Calculated properties

CsF, sheet, on the lattice of TlF
functional: PBEsol
remark: doubtful
hole eff. mass (directional harmonic avg.): 3.348 m₀

WZ InP
functional: AM05
hole eff. mass (directional harmonic avg.): 0.146 m₀
measured: InP (P63mc): hole mass 0.81 m_e (nanostructure, along c, magneto-photoluminescence up to 29 T)

PbCu2GeS4 (I-4, no. 82)
functional: LAK
hole eff. mass (directional harmonic avg.): 0.919 m₀

KCs2SbI6 (Fm-3m, no. 225)
functional: PBEsol
hole eff. mass (directional harmonic avg.): 3.285 m₀

CdZn2SeTe2 (Cm), +1.2% biaxial strain in the (010) plane
functional: vdW-DF2
hole eff. mass (directional harmonic avg.): 0.131 m₀

In3Al2BN6 (P3m1)
functional: PBE
hole eff. mass (directional harmonic avg.): 0.339 m₀

AlGaP2 (Cm, no. 8), ε_[010] = -1.2%, uniaxial
functional: PBEsol+D3(BJ)
hole eff. mass (directional harmonic avg.): 0.340 m₀

GaAl2N3 (C222), +3% biaxial strain in the (100) plane, other dimensions held
functional: PBEsol
hole eff. mass (directional harmonic avg.): 0.550 m₀
strain energy E_s: 24.44 meV/atom
mean in-plane stress σ_∥ (positive = tensile): 11.58 GPa

LaYIn2O6 (P3m1), at 6 GPa
functional: PBEsol
hole eff. mass (directional harmonic avg.): 3.921 m₀

2H-MoTe2, (0001) in-plane biaxial strain of +0.75%
functional: rev-vdW-DF2
hole eff. mass (directional harmonic avg.): 1.393 m₀
strain energy E_s: 1.234 meV/atom
mean in-plane stress σ_∥ (positive = tensile): 1.103 GPa

Zr2GeSiO8 (I-4)
functional: PBE
remark: doubtful
hole eff. mass (directional harmonic avg.): 1.581 m₀

Ga3AlN4 (R-3m), -0.75% biaxial strain in the (0001) plane
functional: PBE+D4
hole eff. mass (directional harmonic avg.): 0.705 m₀

CdMgCl4 (P2/m, no. 10)
functional: GLLB-SC
remark: doubtful
hole eff. mass (directional harmonic avg.): 1.440 m₀

Pb2NaCsBr6 (P4/mmm, no. 123)
functional: WC
hole eff. mass (directional harmonic avg.): 0.144 m₀

Ta2YLuO8 (C2, no. 5)
functional: PBEsol
remark: doubtful
hole eff. mass (directional harmonic avg.): 1.840 m₀

cubic ZnRbF3, +2% biaxial (110) strain at constant perpendicular cell length
functional: PBEsol
remark: doubtful
hole eff. mass (directional harmonic avg.): 1.259 m₀

AlGa2As3 (Imm2, no. 44)
functional: PBEsol
hole eff. mass (directional harmonic avg.): 0.128 m₀

Ti3GeO8 (Cm, no. 8), (100) in-plane biaxial strain of +1.5%
functional: PBEsol
remark: doubtful
hole eff. mass (directional harmonic avg.): 1.926 m₀

Sn2Ge2SeTe3 (Cm, no. 8), +1.5% axial strain along [001] at fixed cross-section
functional: PBE
remark: doubtful: the gap is so narrow that the bands may be inverted
hole eff. mass (directional harmonic avg.): 0.404 m₀

AlInN2 (P3m1, no. 156), +2.25% axial strain along [1-100] at fixed cross-section
functional: GLLB-SC
hole eff. mass (directional harmonic avg.): 0.562 m₀

PbSb2O6 (P-31m), +1.6% biaxial strain in the (10-10) plane
functional: PBEsol
hole eff. mass (directional harmonic avg.): 0.678 m₀
strain energy E_s: 3.578 meV/atom
mean in-plane stress σ_∥ (positive = tensile): 2.437 GPa

Zr2HfPb3O9 (Cmmm, no. 65)
functional: PBE
remark: doubtful
hole eff. mass (directional harmonic avg.): 0.486 m₀

ZnCd2MgTe4 (Cm, no. 8), ε_[001] = +0.5%, uniaxial
functional: PBE
hole eff. mass (directional harmonic avg.): 0.211 m₀
strain energy E_s: 0.082 meV/atom
uniaxial stress (tension positive): 0.205 GPa

ScAsO4 (I-4, no. 82)
functional: PBE
remark: doubtful
hole eff. mass (directional harmonic avg.): 3.402 m₀
Poisson's ratio ν_H in the Hill approximation: 0.247
longitudinal wave speed c_L in a polycrystal: 3.303 km s⁻¹